Computed values

We ran HSE on Rh2Ca2SiGeN2 (space group P4mm) (SL with (m, n) = (1, 1)) and found that its cell volume per atom is 16 Å³ per atom. We ran TASK on scheelite-type HfGeO4 and found that its absorption edge at α = 10 μm⁻¹ is 6.258 eV, its reflectance at 589 nm is 10.39 %, its index of refraction at 589 nm is 1.952, its imaginary refractive index (589 nm) is 0.000, its index of refraction at 193 nm is 2.524 and its imaginary refractive index (193 nm) is 0.286. When SnSiC (space group I-4m2) is calculated with vdW-DF2, the D(E) averaged from about 0.4 eV below to about 0.4 eV above E_F is 0.353 states/eV per atom. We ran HSE on Zn2SeS (space group P4/nmm) (SL with (m, n) = (4, 4)) and found that its theoretical energy gap is 0.0 eV. When Al2YLaO6 (space group P4/mmm) (SL with (m, n) = (2, 2)) is calculated with r²SCAN, the m_e* is 0.52 m0. We ran r2SCAN+rVV10 on Cd2Sn2SeSTe2 (space group Pm) and found that its enthalpy of formation is -0.4 eV atom⁻¹. We ran r²SCAN on a freestanding sheet of VSe2H and found that its E_vac − E_CBM is 4.3 eV. We ran HSE03 on CoFeNbMg (space group P4/nmm) (SL with (m, n) = (1, 1)) and found that its theoretical energy gap is 0.0 eV. We ran r²SCAN on inverse Heusler CoFe2Si (space group F-43m) and found that its reflectance at 589 nm is 63.47 %, its index of refraction at 589 nm is 3.825, its imaginary refractive index (589 nm) is 4.314, its index of refraction at 193 nm is 2.189 and its imaginary refractive index (193 nm) is 1.827. When Ir2FeMo (space group P4/mmm) is calculated with HSE, the enthalpy of formation is 0.2 eV atom⁻¹. We ran B1WC on CuCNSe (space group P63mc) and found that its theoretical energy gap is 3.0 eV. We ran PET-OMat-S (machine-learned potential) on Cu2SnSTe2 (space group Imm2) and found that its Hill shear modulus is 19.30 GPa, its E_VRH is 51.42 GPa, its Γ-point frequency of the computational cell's topmost phonon branch is 258.8 cm⁻¹, its Poisson's ratio (Hill) is 0.332, its polycrystalline P-wave velocity is 3.697 km/s and its shear sound speed (polycrystalline) is 1.853 km/s. We ran MACE-MPA-0 (machine-learned potential) on Cu3Li (space group I4/mmm) and found that its cell volume per atom is 12 Å³ per atom. When VTa2 (space group P4/mmm) is calculated with AM05 (remark: doubtful: it includes the strain energy of another functional's geometry), the enthalpy of formation is 0.0 eV atom⁻¹. When RhCoMoTa (space group Pmmm) is calculated with r2SCAN+rVV10, the cell volume per atom is 14 Å³ per atom. When TaLaO4 (space group Cmc21) is calculated with r²SCAN, the cell volume per atom is 14 Å³ per atom. Experimentally, it has a volume of 13.70 Å³/atom (diffraction). We ran LAK on Zr2Hf2CN2 (space group I-4m2) (SL with (m, n) = (1, 1)) and found that its D(E) averaged from about 0.4 eV below to about 0.4 eV above E_F is 0.493 states/eV per atom. When Ru2Mn2ScLuSi2Ge2 (space group P2) (SL with (m, n) = (2, 2)) is calculated with optPBE-vdW, the magnetization M is 0.5 μB per atom. When RhCoNb6 (space group Pm-3) (SL with (m, n) = (1, 1)) is calculated with HSE, the cell volume per atom is 16 Å³ per atom. When Pt3Zn3Ta2 (space group Pmm2) (SL with (m, n) = (1, 1)) is calculated with r2SCAN+SOC, the enthalpy of formation is -0.4 eV atom⁻¹. When NiFeTa3 (space group Cmme) (SL with (m, n) = (2, 2)) is calculated with HSE (remark: doubtful: it includes the strain energy of another functional's geometry), the enthalpy of formation is 0.0 eV atom⁻¹. We ran r²SCAN on Zn2NiCoSc2 (space group Pmma) (SL with (m, n) = (2, 2)) and found that its average distance between Ni and its 12 nearest neighbours is 2.724 angstrom. When Bi2Sn4RbCs3Sb2 (space group Pm) (SL with (m, n) = (2, 2)) is calculated with MACE-MPA-0 (machine-learned potential), the Hill shear modulus is 8.89 GPa, the E_VRH is 22.74 GPa, the Poisson's ratio (Hill) is 0.279, the polycrystalline P-wave velocity is 2.330 km/s, the shear sound speed (polycrystalline) is 1.290 km/s and the Debye characteristic temperature from elastic data is 123.1 K. We ran SevenNet-l3i5 (machine-learned potential) on SnAlAu (space group Pmmn) (SL with (m, n) = (2, 2)) and found that its cell volume per atom is 22 Å³ per atom.